{"formula": "BaAg2Si2", "sg": "I4/mmm, no. 139", "xc": "PBEsol", "C33 [GPa]": 127.6, "C44 [GPa]": 54.94, "ν_H": 0.267, "longitudinal acoustic velocity (polycrystalline average) [km s⁻¹]": 4.574, "transverse acoustic velocity v_T in polycrystalline form [km s⁻¹]": 2.581, "elastic-constant Debye temperature T_D [K]": 310.5}
{"formula": "SiC", "sg": "C2/m, no. 12", "case": "-2.4% [100] uniaxial strain", "experimental value": "unstrained SiC (3C, F-43m): smallest direct gap 5.8 eV (X5v-X1c critical point transition, assigned with band calculation, reflectivity)", "xc": "r2SCAN", "computed smallest direct gap [eV]": 1.095}
{"formula": "Li5InF8", "sg": "I-4m2, no. 119", "xc": "HISS", "V/N [Å^3/atom]": 9}
{"formula": "Be4IrIn", "sg": "F-43m, no. 216", "xc": "SevenNet-0+D3(BJ) (machine-learned potential)", "bulk modulus K [GPa]": 229}
{"formula": "InAu2Bi", "sg": "Pmmn, no. 59", "xc": "HSE06", "V/N [Å^3/atom]": 24}
{"formula": "Ga2Al2BN5", "sg": "R3m", "xc": "PBEsol", "computed smallest direct gap [eV]": 2.710}
{"formula": "AgBiTe2", "sg": "R-3m, no. 166", "xc": "PET-OMAD-S (machine-learned potential)", "bulk modulus K [GPa]": 50}
{"formula": "Rb2HgSiSe4", "sg": "I-42m, no. 121", "case": "lattice fixed to that of K2HgSiSe4", "xc": "r2SCAN+SOC", "computed smallest direct gap [eV]": 2.285}
{"formula": "In5GaP6", "sg": "P-4m2, no. 115", "xc": "LAK", "computed bandgap [eV]": 1.6}
{"formula": "Bi2O3", "sg": "R-3c, no. 167", "experimental value": "Bi2O3 (β, tetragonal, P-421c): band gap 2.58 eV", "xc": "LDA", "computed smallest direct gap [eV]": 2.438}
{"formula": "D03 Fe3Ge", "case": "+3% (110) biaxial strain", "xc": "HISS", "remark": "doubtful: the cells may be in different spin or electronic states, so their differences needn't come from the stated change; without LO-TO splitting", "maximum zone-center phonon frequency (no LO-TO splitting) [1/cm]": 301}
{"formula": "Cs3Ag2Br", "sg": "P4/mmm, no. 123", "xc": "LDA", "formation energy from the elements [eV per atom]": -0.5}
{"formula": "Sr2Cu2SSeF2", "sg": "P4mm, no. 99", "xc": "AM05", "harmonic mean of the directional hole effective masses [m_e]": 0.740}
{"formula": "Ti5Pd", "sg": "P4/mmm, no. 123", "xc": "BEEF-vdW", "V/N [Å^3/atom]": 17}
{"formula": "Ti2Cr2CN", "sg": "Imma, no. 74", "xc": "PBEsol", "formation energy from the elements [eV per atom]": -0.9}
{"formula": "LiNaSO4", "sg": "I-4, no. 82", "xc": "TM", "remark": "doubtful", "harmonic mean of the directional hole effective masses [m_e]": 8.975}
{"formula": "chalcopyrite AgAlS2", "experimental value": "volume 20.80 Å³/atom (diffraction)", "xc": "PBEsol", "V/N [Å^3/atom]": 21}
{"formula": "Nb2O5", "sg": "Pmmn, no. 59", "xc": "HSE06+D3(BJ)", "lowest zone-centre optic mode frequency (negative when imaginary) [1/cm]": 37.09}
{"formula": "HfMo3S6Te2", "sg": "P3m1, no. 156", "xc": "r2SCAN+D3(BJ)", "V/N [Å^3/atom]": 21}
{"formula": "In4PNSb2", "sg": "R3m", "xc": "PET-OMAD-S (machine-learned potential)", "V/N [Å^3/atom]": 27}
{"formula": "Sc3Pd2Ni", "sg": "P4/mmm", "case": "-2% uniaxial strain along [110]", "xc": "HSE06", "remark": "without LO-TO splitting", "maximum zone-center phonon frequency (no LO-TO splitting) [1/cm]": 263}
{"formula": "Ag2PbCdCl6", "sg": "R3, no. 146", "xc": "MS1", "V/N [Å^3/atom]": 27}
{"formula": "In2AlNAs2", "sg": "P3m1", "xc": "PBEsol", "lowest zone-centre optic mode frequency (negative when imaginary) [1/cm]": 36.50}
{"formula": "MgTlO6I", "sg": "P312, no. 149", "xc": "LDA", "electron band mass [m_e]": 0.21}